## Cd1 Ga1 Sm1 (P-62m), (20-21) slab
DFT (r2SCAN) results
surface formation energy: 1.21 J/m²

## Ca3 Se4 Sn1 (R-3m)
r²SCAN+rVV10 results
net spin moment: 0.00 μB/atom

## stannite-type Cu2MgSnS4
r²SCAN+rVV10 results
theoretical density: 4.06 g/cm3
energy relative to the most stable decomposition products: 29 meV/atom
cohesive energy Ec: 3.96 eV per atom

## Hg1 Mg1 O2 (R-3m)
Boltzmann equation in r²SCAN results
wave-like tunneling fraction of the lattice thermal conductivity at 300 K from the Boltzmann transport equation with r2SCAN: 0.98 %
κL,max/κL,min (r2SCAN, 300 K): 1.6
r2SCAN phonon thermal conductivity κph in the direction of poorest heat conduction at 300 K: 18.07 W/m·K
mean relative phonon linewidth at 300 K (r2SCAN): 2.0 %
orientation-averaged phonon thermal conductivity at 300 K from r²SCAN Boltzmann transport calculations: 21.69 W/m·K

## Ru2 Si2 Th1 (I4/mmm)
rev-vdW-DF2 results
mean atomic volume: 17.2 Å³/atom

## Rh1 Te2 Th3 (C2/m)
r²SCAN+rVV10 results
compression modulus: 72 GPa

## Pb2 Rb1 Sn2 (I4/mmm), (001) slab
r²SCAN+rVV10 results
work function φ: 2.97 eV

## Ga1 In3 Sb4 (P-43m)
HSEsol results
ΔEf: -0.20 eV per atom

## Cs2Mg3Te4 (Ibam)
r²SCAN+rVV10 results
shear modulus G: 12 GPa
tensile modulus: 29 GPa

## In2 Te4 Zn1 (I-4)
r²SCAN+rVV10 with the gap of HSE06, with independent particles results
largest principal value of the long-wavelength refractive index n∞: 2.95
Wemple–DiDomenico oscillator energy: 4.0 eV

## Ba1 O6 V2 (C222), (001) slab
DFT (r2SCAN) results
E_vac − E_VBM: 5.56 eV

## Sc2GeI2 (R-3m), temperature: 900, bands: hse06, carriers: holes, doping: 19
phonons at Γ and the response to a field (r²SCAN+rVV10) results
low-frequency dielectric constant used as input to AMSET: 20.1
effective polar-optical-phonon (POP) energy: 31 meV

## O3 Y2 (Ia-3), temperature: 300, grain: 20
Boltzmann equation in PET-MAD, on a structure that the potential relaxed and DFT didn't results
average phonon broadening relative to mode frequency at 300 K from the BTE with a machine-learning force field: 1.38 %
κC/(κP + κC) at 300 K (phonon BTE, ML potential): 8.55 %
4ph share of the total scattering rate of heat-carrying phonons at 300 K (phonon BTE with an ML potential): 2.0 %

## Al2 Ir1 Li1 (Fm-3m)
DFT (r2SCAN) results
ΔEf: -0.79 eV per atom

## LiIn (Fd-3m)
DFT (r2SCAN) results
ΔEf: -0.36 eV per atom

## Cd1 S4 Zn3 (P-43m)
r²SCAN+rVV10 results
mean atomic volume: 20.7 Å³/atom

## Cu2GaBS4 (I-4), gap: HSE06, wavelength: 589, thickness: 500
r²SCAN with independent particles and HSE06's gap, where absorption reaches 1 per μm results
absorption onset (α = 1 μm⁻¹): 3.20 eV

## Co1 Nb1 Si1 (Pnma), (013) slab, NM calculation
DFT (r2SCAN) results
surface formation energy: 2.84 J/m²

## hexagonal Li3Sb (P6_3/mmc)
DFT (r2SCAN) results
mean atomic volume: 19.7 Å³/atom
measured: volume 19.88 Å³/atom (diffraction)

## Cu3Au-type MnZn3
DFT (PBEsol) results
maximum spin polarization of the phonon-limited current over all directions: 0.00 %
magnitude of the average transport spin polarization (electron–phonon scattering only): 0.00 %
minimum eigenvalue of the electron-phonon resistivity tensor ρe-ph at 300 K: 15.58 uOhm cm

## Ca3 Mg4 O24 Si8 Sr1 (P2)
r²SCAN+rVV10 results
shear modulus G: 76 GPa
tensile modulus: 189 GPa

## Mo1 O4 W1 (Cmmm)
r²SCAN+U results
r2SCAN+U BTE phonon MFP at 50% thermal conductivity accumulation at 300 K: 71.3 nm
four-phonon scattering fraction for heat-carrying modes at 300 K from the Boltzmann transport equation with r2SCAN+U: 3.3 %

## C1 Fe6 Ga2 (P4/mmm)
r²SCAN, from the optical spectrum results
ωp,intra: 2.72 eV

## As4 Cd1 In2 Sn1 (I-42m)
hybrid DFT (HSE06) results
calculated smallest direct band-gap energy Eg,dir: 0.34 eV
calculated Eg^SOC: 0.24 eV

## Ga2 Te3 (Cc)
DFT (r2SCAN) results
clamped-ion dielectric permittivity ε(∞): 9.57
lowest Γ-point optical vibrational wavenumber: 40 1/cm
maximum phonon frequency ω_max at Γ (with NAC): 239 1/cm

## Ba3 Ni1 O4 (R3c), (10-14) slab
DFT (r2SCAN) results
surface formation energy: 0.73 J/m²

## Ba1 O5 Y2 Zn1 (Pnma)
the Bethe-Salpeter equation for an X-ray absorption spectrum (on r²SCAN's bands) results
remark: at one of O's 3 sites
O K-edge XANES first-peak cross section (BSE): 1.45 Mb

## Al2 Ca1 O4 (Fd-3m)
hybrid DFT (HSE06) results
largest eigenvalue of the κl tensor at 300 K (HSE06 + BTE): 8.44 W/m·K

## GaVO4 (I-4)
DFT (r2SCAN) results
remark: with a line 89% as strong at 309 cm⁻¹
position of the strongest Raman peak between 120 and 400 cm⁻¹: 283 1/cm

## Co1 Ge2 (Cmce)
DFT (PBEsol) results
mean atomic volume: 14.0 Å³/atom

## Ge1 K2 P4 Zn3 (Cm)
r²SCAN+rVV10 results
ΔEf: -0.43 eV per atom

## La1 O6 Sb1 Ti1 (P312)
DFT (r2SCAN) results
shear modulus G: 57 GPa
tensile modulus: 150 GPa